First-principles data

Calculations on zinc blende Zn0.67Mg0.33O with uncompensated vacancies on 6.25% of the O sites (0 GPa, Zn₃₂Mg₁₆O₄₅ quasirandom supercell, single configuration) with r2SCAN (remark: not checked against measurements) yield a unit-cell parameter a of 4.512 Å. With LDA, we obtain for Cr-doped layered hexagonal AlN (25% of cation sites, layers held flat) (0 GPa, Al₃₆Cr₁₂N₄₈ quasirandom supercell, single configuration) (remark: not checked against measurements; an electronic state is unsure) a unit-cell parameter a of 3.305 Å and a c lattice parameter of 4.051 Å. Calculations on In-substituted wurtzite AlN (25% cation-site substitution) (0 GPa, Al₃₆In₁₂N₄₈ quasirandom supercell, single configuration) with HSE06 (remark: not checked against measurements) yield a unit-cell parameter a of 3.208 Å and a c lattice parameter of 5.156 Å. Calculations on Al₀.₆₇Sc₀.₃₃N:Mg,Ti (8.33 and 8.33 cat%, respectively), layered hexagonal structure with the layers fixed flat (0 GPa, Al₂₄Sc₁₆Ti₄Mg₄N₄₈ quasirandom supercell, single configuration) with LDA (remark: not checked against measurements) yield a unit-cell parameter a of 3.441 Å and a c lattice parameter of 4.256 Å. Calculations on In-substituted wurtzite GaN (8.33% cation-site substitution) ((0001) epitaxial film, +2% biaxial strain, alloy modeled by one Ga₄₄In₄N₄₈ SQS) with r2SCAN+rVV10 (remark: not checked against measurements) yield a unit-cell parameter a of 3.271 Å and a c lattice parameter of 5.163 Å. Calculations on Chevrel phase CaMo₆S₈ with r2SCAN yield a unit-cell parameter a referred to hexagonal axes of 9.248 Å and a c (hexagonal axes) of 11.373 Å. Calculations on CaZrO₃ in its perovskite form (film orientation: (001), biaxial strain: -3%, SG: P21/m, axes: pseudocubic, a ≤ b) with LDA (remark: not checked against measurements) yield a cell parameter a of 3.836 Å, a b-axis length of 3.836 Å, a unit cell parameter c of 4.048 Å, a V/f.u. of 59.52 Å^3, a ⟨B–X–B⟩ angle (B = octahedral cation, X = bridging anion) of 142.6 degrees and a greatest deviation of any interaxial angle from 90° of 2.1 degrees. With PBEsol, we obtain for GaAs (space group No. 216) (at a constant hydrostatic tensile stress of 2 GPa) an a-axis lattice constant of 5.720 Å. Experiment gives GaAs (zincblende, F-43m) at ambient pressure a = 5.653 Å (300 K). With HSE06, we obtain for wurtzite-type GaN with zinc substituted on 8.33% and titanium on 8.33% of the cation sites (0 GPa, Ga₄₀Zn₄Ti₄N₄₈ quasirandom supercell, single configuration) (remark: not checked against measurements) a unit-cell parameter a of 3.204 Å and a c lattice parameter of 5.178 Å. With r2SCAN, we obtain for Y-doped layered hexagonal AlN (16.7% of cation sites, layers held flat) (εxx = εyy = 0% referred to the wurtzite phase's (0001) plane, one SQS realization, Al₄₀Y₈N₄₈) (remark: not checked against measurements) a unit-cell parameter a of 3.228 Å and a c lattice parameter of 4.695 Å. With PBEsol, we obtain for CsCl-type ScCu an a-axis lattice constant of 3.2094 Å. When it is measured, a = 3.257 Å (experimental lattice constant quoted from earlier work). Calculations on Li/V co-doped zinc-blende AlN (16.7% Li and 16.7% V, as fractions of cation sites) (0 GPa, Al₃₂Li₈V₈N₄₈ quasirandom supercell, single configuration) with PBEsol (remark: not checked against measurements; an electronic state is unsure) yield a unit-cell parameter a of 4.408 Å. With r2SCAN+rVV10, we obtain for layered hexagonal (held flat) AlN with Lu on 16.7% of the cation sites (clamped to the wurtzite phase's (0001) plane at +2% biaxial strain, one quasi-random Al40Lu8N48 cell) (remark: not checked against measurements) a unit-cell parameter a of 3.271 Å and a c lattice parameter of 4.457 Å. Calculations on layered hexagonal (held flat) AlN with B on 4.17% of the cation sites (clamped to the wurtzite phase's (0001) plane at +3% biaxial strain, one quasi-random Al46B2N48 cell) with LDA (remark: not checked against measurements) yield a unit-cell parameter a of 3.159 Å and a c lattice parameter of 4.267 Å. Calculations on gamma-TiAl (space group P4/mmm) with RPBE yield an a-axis lattice constant of 2.8462 Å and a unit-cell parameter c of 4.1058 Å. Measurements on TiAl (tetragonal P4/mmm) find a = 2.831, c = 4.067 Å (phase in multiphase Ta-doped Ti-Al alloy, XRD Rietveld refinement). With RPBE, we obtain for Li3Pd (space group Fm-3m) an a-axis lattice constant of 6.273 Å. Measurements on it find a = 6.187 Å. Calculations on B-doped layered hexagonal GaN (16.7% of cation sites, layers held flat) (εxx = εyy = +2% referred to the wurtzite phase's (0001) plane, one SQS realization, Ga₄₀B₈N₄₈) with r2SCAN (remark: not checked against measurements) yield a unit-cell parameter a of 3.138 Å and a c lattice parameter of 5.173 Å. Calculations on polar o-ZrO₂ co-doped on the cation sublattice with Y (6.25%) and Nb (6.25%) (0 GPa, Zr₂₈Y₂Nb₂O₆₄ quasirandom supercell, single configuration) with r2SCAN (remark: not checked against measurements) yield a unit-cell parameter a of 5.293 Å, a b-axis lattice constant of 5.080 Å and a c lattice parameter of 5.106 Å. Calculations on w-Al₀.₆₇Sc₀.₃₃N with Be at 6.25% of the metal sites and charge-balancing vacancies at 2.08% of the N sites (0 GPa, Al₂₉Sc₁₆Be₃N₄₇ quasirandom supercell, single configuration) with LDA (remark: not checked against measurements) yield a unit-cell parameter a of 3.234 Å and a c lattice parameter of 4.901 Å. Calculations on charge-compensated Ga/Sc co-doped polar orthorhombic ZrO₂ (Pca2_1) with Ga on 6.25% and Sc on 6.25% of cation sites and vacancies on 3.12% of O sites (0 GPa, Zr₂₈Ga₂Sc₂O₆₂ quasirandom supercell, single configuration) with r2SCAN+rVV10 (remark: not checked against measurements; the polar phase is strongly distorted) yield a unit-cell parameter a of 5.257 Å, a b-axis lattice constant of 5.062 Å and a c lattice parameter of 5.080 Å. With LDA, we obtain for BaTiO₃ in its perovskite form ((111) epilayer with 0% biaxial strain, sp. gr. R3m, pseudocubic a ≤ b ≤ c) (remark: not checked against measurements; functionals give different space groups) a cell parameter a of 3.943 Å, a b-axis length of 3.950 Å, a unit cell parameter c of 3.950 Å, a V/f.u. of 61.52 Å^3, a ⟨B–X–B⟩ angle (B = octahedral cation, X = bridging anion) of 174.2 degrees and a greatest deviation of any interaxial angle from 90° of 0.1 degrees. Calculations on In-substituted AlN in the zinc blende structure, with an In cation site fraction of 8.33% (0 GPa, Al₄₄In₄N₄₈ quasirandom supercell, single configuration) with r2SCAN (remark: not checked against measurements) yield a unit-cell parameter a of 4.420 Å. With r2SCAN, we obtain for polar orthorhombic (Pca21) Hf0.5Zr0.5O2 with S on 6.25% of the anion sites (0 GPa, Hf₁₆Zr₁₆O₆₀S₄ quasirandom supercell, single configuration) (remark: not checked against measurements) a unit-cell parameter a of 5.339 Å, a b-axis lattice constant of 5.098 Å and a c lattice parameter of 5.127 Å. With LDA, we obtain for polar orthorhombic (Pca21) Hf0.5Zr0.5O2 with uncompensated vacancies on 1.56% of the O sites ((111) film at 0% biaxial strain, one quasi-random Hf16Zr16O63 cell) (remark: not checked against measurements) a unit-cell parameter a of 5.196 Å, a b-axis lattice constant of 5.000 Å and a c lattice parameter of 5.004 Å.